Cl₁₀Cs₃OTa₂ (No. 139) was studied in r2SCAN+rVV10, where its nearest neighbours (Ta–O) equals 1.88 Å, its nearest neighbours (Ta–Cl) equals 2.40 Å and its nearest neighbours (Cs–Cl) equals 3.45 Å. BaLa₂O₁₄Te₅ (No. 15) was studied in DFT (r2SCAN), where its r2SCAN gap without the coupling equals 3.71 eV. Within DFT (r2SCAN), Sc6P3SeS2 (C2/m) is found to have a mean Bader charge (Sc) of 1.68 e, a mean Bader charge (P) of -1.88 e, a mean Bader charge (Se) of -1.41 e and a mean Bader charge (S) of -1.50 e. C₈H₁₆Cu₄I₄S₄ (No. 85) was studied in r2SCAN+rVV10, where its quadrupole coupling size (S) equals 36.7 MHz, its highest NQR line (S) equals 19.6 MHz, its field gradient Vzz (I) equals 42.2 ×10²¹ V/m², its field gradient's asymmetry (I) equals 0.31, its quadrupole coupling size (I) equals 702 MHz and its highest NQR line (I) equals 207 MHz. Within DFT (r2SCAN), Ca5Ni17Ge8 (Amm2) is found to have a formation energy of -0.42 eV/atom. Y4AsS3 (I4/mmm) was studied in DFT (r2SCAN), where its electrons per atom (filled shells, Y 4d) equals 2.1, its electrons per atom (filled shells, As 4s) equals 1.5, its band centre from the Fermi level (filled shells, As 4s) equals -11.76 eV, its electrons per atom (filled shells, As 4p) equals 3.9, its band centre from the Fermi level (filled shells, As 4p) equals -3.58 eV and its electrons per atom (filled shells, S 3p) equals 4.7. Ag₄AuBa₂Zn₃ (No. 115) was studied in DFT (r2SCAN), where its unscreened plasma energy of free electrons equals 4.68 eV, its least unscreened plasma energy over polarisations equals 4.02 eV, its lowest plasmon equals 7.63 eV, its plasmonic quality −ε1/ε2 at 633 nm equals 0.56, its sunlight absorbed by an opaque piece equals 30 % and its daylight through a 10 nm film equals 29 %. Within r2SCAN shifted to the HSE06 gap, O₁₀P₂Ra₂U (No. 12) is found to have an onset of direct absorption at 1 per μm of 4.39 eV, a calculated onset above band gap of 0.17 eV, an onset of direct absorption at 10 per μm of 4.74 eV, a direct absorption at 589 nm of 0.00 per μm and an efficiency of an ideal solar cell 0.5 μm thick by direct absorption of 0.0 %. Ga₂La₃Mg (No. 164) was studied in DFT (r2SCAN), where its nearest neighbours (La–Ga) equals 3.15 Å and its nearest neighbours (La–Mg) equals 3.34 Å. Within DFT (r2SCAN), Ba₄O₁₂Ta₂TiZn (No. 141) is found to have a field gradient Vzz (Ta) of -26.1 ×10²¹ V/m², a field gradient's asymmetry (Ta) of 0.68, a quadrupole coupling size (Ta) of 2004 MHz and a highest NQR line (Ta) of 408 MHz. CuEuS₃Sc (No. 63) was studied in hybrid DFT (HSE06), where its calculated band gap equals 1.40 eV. As measured, CuEuS3Sc (Cmcm) has a band gap of 1.63 eV (powder, diffuse reflectance). Within DFT (r2SCAN), Cr₅MoW₄ (No. 123) is found to have a site moments (Mo) of -0.19 μB. Ba4PtAg (P4/mmm) was studied in DFT (r2SCAN), where its resistivity times mean free path along worst axis equals 29.5 ×10⁻¹⁶ Ω m². Within DFT (r2SCAN), PdTaTi (No. 129) is found to have a mean interband ε2 from 800 to 2500 nm of 38. Within DFT (r2SCAN), Ag₆Au₂Zn (No. 12) is found to have a unscreened plasma energy of free electrons of 7.68 eV, a least unscreened plasma energy over polarisations of 7.36 eV, a plasmonic quality −ε1/ε2 at 633 nm of 3.4, a sunlight absorbed by an opaque piece of 15 %, a daylight through a 10 nm film of 49 % and a width of hyperbolic range of 0.00 eV. Zn₁₆Zr (No. 63) was studied in DFT (r2SCAN), where its plasma frequency equals 3.81 eV, its rms Fermi velocity equals 6.01 ×10⁵ m/s, its resistivity times mean free path equals 21.8 ×10⁻¹⁶ Ω m², its lowest plasma frequency equals 3.32 eV, its highest plasma frequency equals 4.22 eV and its resistivity times mean free path along best axis equals 17.9 ×10⁻¹⁶ Ω m².